Computed values

When Zn2SiO4-III [Pnma] is calculated with G0W0 with spin-orbit coupling, the theoretical bandgap is 5.8 eV. In the lab, Zn2SiO4 (willemite, R-3) shows a band gap of 5.4 eV.

When ZrY2N3 [P-3m1] is calculated with G0W0 from r2SCAN, the hot-electron lifetime at 2 eV (G0W0) is 5.7 fs, the λ_IMFP of electrons at an energy of 2 eV (G0W0) is 4.1 nm, the λ_IMFP of electrons at an energy of 5 eV (G0W0) is 1.2 nm, the G0W0 quasiparticle lifetime of holes 2 eV below the Fermi level is 30.2 fs and the hole λ_inel (2 eV, G₀W₀) is 10.3 nm.

When Pt3Ge2 [Cmcm] is calculated with DFT-r2SCAN, the shear modulus is 54 GPa and the E-modulus is 149 GPa.

We ran Boltzmann equation in r2SCAN on Mg2GaAsN4 [Pmn21] and found that its wave-like tunneling fraction of the lattice thermal conductivity at 300 K from the Boltzmann transport equation with r2SCAN is 0.38 %, its κL,max/κL,min (r2SCAN, 300 K) is 1.46, its lattice thermal conductivity along the least conductive direction at 300 K (r2SCAN) is 45.6 W/m·K, its mean relative phonon linewidth at 300 K (r2SCAN) is 0.5 % and its κl,avg (300 K, phonon BTE, r2SCAN) is 59.11 W/m·K.

We ran DFT-r2SCAN on Ti8CN7 [Fm-3m] and found that its mass per unit volume is 5.36 g/cm^3, its formation energy ΔEcp relative to the most competing phases is 1 meV per atom, its cohesive energy is 6.75 eV atom⁻¹ and its electronic density of states at the Fermi level N(EF) is 0.38 per eV per atom.

When MoGa2O6 [P42/mnm] is calculated with BSE on r2SCAN, the O K-edge linear dichroism is 1.60 Mb and the BSE core-exciton binding energy of the first O K-edge peak is 0.6 eV.

When cubic AlP is calculated with DFT-HSE06, the theoretical Eg (direct) is 4.16 eV, the mass per unit volume is 2.34 g/cm^3 and the formation energy ΔEcp relative to the most competing phases is -567 meV per atom. When it is measured, the smallest direct gap is 3.62 eV (zincblende, 300 K, excitonic gap, photoluminescence) and the density is 2.4 g/cm³ (cubic, 300 K).

When In3Co [P42/mnm] is calculated with isotropic Eliashberg theory in PBEsol, the isotropic Eliashberg Tc is 0.0 K.

We ran Boltzmann equation in r2SCAN on BiLaSe [P4/nmm] (temperature: 300, grain: 20) (remark: without scattering by electrons) and found that its κl,avg (300 K, phonon BTE, r2SCAN) is 3.93 W/m·K, its minimum principal component of κph(300 K) from the BTE at the r²SCAN level is 1.41 W/m·K, its ratio of κL in the most conductive direction to that in the least conductive at 300 K (Boltzmann transport, r²SCAN) is 3.78 and its direction-averaged κL (r2SCAN, 300 K, 20 nm grains) is 2.12 W/m·K.

We ran DFT-r2SCAN on Y3Ni4B4C3 [I4/mmm] and found that its mean atomic volume is 11 Å3/atom. Experiment gives it a volume of 11.59 Å³/atom (diffraction).

We ran DFT-r2SCAN on AuK3Ge4 [Pmmn] and found that its shear modulus is 10 GPa and its E-modulus is 27 GPa.

When Mg3RuO6 [R-3] is calculated with r2SCAN, with independent particles, the extinction coefficient k of the film at 248 nm is 0.32 and the film n at 248 nm is 1.93.

When LaZr4N5 [I4/m] is calculated with DFT-r2SCAN, the mass per unit volume is 7.22 g/cm^3, the formation energy ΔEcp relative to the most competing phases is 138 meV per atom, the cohesive energy is 6.80 eV atom⁻¹ and the electronic density of states at the Fermi level N(EF) is 0.34 per eV per atom.

When wurtsalt ZrZnN2 [P3m1] is calculated with an optimally tuned hybrid with spin-orbit coupling, the theoretical bandgap is 3.1 eV.

When ordered Ga0.5Al0.5Sb [R3m] is calculated with Boltzmann equation in r2SCAN+rVV10, the wave-like tunneling fraction of the lattice thermal conductivity at 300 K from the Boltzmann transport equation with r2SCAN is 0.13 %, the ratio of κL in the most conductive direction to that in the least conductive at 300 K (Boltzmann transport, r²SCAN) is 1.08, the minimum principal component of κph(300 K) from the BTE at the r²SCAN level is 38.12 W/m·K, the average relative linewidth ⟨Γ/ω⟩ at 300 K from the r2SCAN phonon Boltzmann equation is 0.39 % and the κl,avg (300 K, phonon BTE, r2SCAN) is 40.16 W/m·K.

When Nb2HfC [Cmmm] is calculated with DFT-r2SCAN, the mean atomic volume is 16 Å3/atom.

We ran DFT-r2SCAN on IrZrSi [Pnma] and found that its enthalpy of formation is -1.2 eV atom⁻¹.

When ordered Cd0.2Zn0.8Se0.8S0.2 [I-4] (temperature: 600, bands: hse06, carriers: electrons, doping: 19) is calculated with AMSET without the carriers' screening of phonons (r2SCAN's bands fitted to HSE06's, with spin-orbit coupling), the AMSET electron drift mobility at T = 600 K is 129 cm²/(V s), the second-best-axis μn at 600 K computed with AMSET is 129 cm²/(V s), the Fröhlich scattering fraction for electrons in the impurity-free crystal at 600 K is 97 %, the Fröhlich scattering rate for electrons in the pristine material at 600 K is 84.1 per ps, the μe (n = 10¹⁹ cm⁻³, 600 K, AMSET) is 98 cm²/(V s) and the electrical conductivity at an electron concentration of 10¹⁹ cm⁻³ and 600 K (AMSET) is 157 S/cm.

We ran r2SCAN+rVV10 on SnSc2O2 [I4/mmm] and found that its mass per unit volume is 4.73 g/cm^3, its formation energy ΔEcp relative to the most competing phases is 87 meV per atom, its cohesive energy is 6.24 eV atom⁻¹ and its electronic density of states at the Fermi level N(EF) is 0.17 per eV per atom.

When InSn2Te3 [P-3m1] is calculated with r2SCAN+rVV10, the magnetic moment is 0.0 μB per atom.

We ran r2SCAN+rVV10 on the Rb2Cs2O (120) surface [Pbam] and found that its surface energy σ is 0.1 J/m².

We ran Meep, on r2SCAN with the gap of HSE06 on RuMgLaBaO6 [F-43m] (gap: HSE06, wavelength: 390, period: 100, width: 30, height: 150) and found that its 390 nm extinction ratio as a wire-grid polarizer is 7.1 dB and its transmission of the wire grid at 390 nm is 82 %.

We ran r2SCAN, from the Fermi surface on Be4ReV [F-43m] and found that its ⟨ħω_p⟩ is 1.92 eV.

We ran DFT-HSE06 on chalcopyrite AlCuSe2 and found that its enthalpy of formation is -0.8 eV atom⁻¹.